DFT results

## YMn2Ge2 (I4/mmm)
r2SCAN results
cell length a: 4.082 angstrom
c-axis lattice parameter: 10.98 angstrom
measured: a = 3.994, c = 10.865 Å (polycrystal, 300 K, powder X-ray diffraction)

## ordered AgTlS₁.₅Te₀.₂₅Se₀.₂₅ (P1)
PBEsol results
E_mix (ref. Ag₂Tl₂S₃Se and Ag₂Tl₂S₃Te, both C2): 1.327 meV atom⁻¹